Simulation summary

C6H12PON3 (R3m) | r2SCAN+rVV10 | mean atomic volume 7.7 Å³ per atom; vs lab value: volume = 7.89 Å³/atom (diffraction)
Ta2Nb4C3P3 (C2/c, #15) | DFT-r2SCAN | mean atomic volume 13.6 Å³ per atom
Rb2SrBr4 (Pbam, #55) | r2SCAN+rVV10 | mean atomic volume 38.4 Å³ per atom
La3AgAl3 (C2/m, #12) | DFT-r2SCAN | mean atomic volume 26.0 Å³ per atom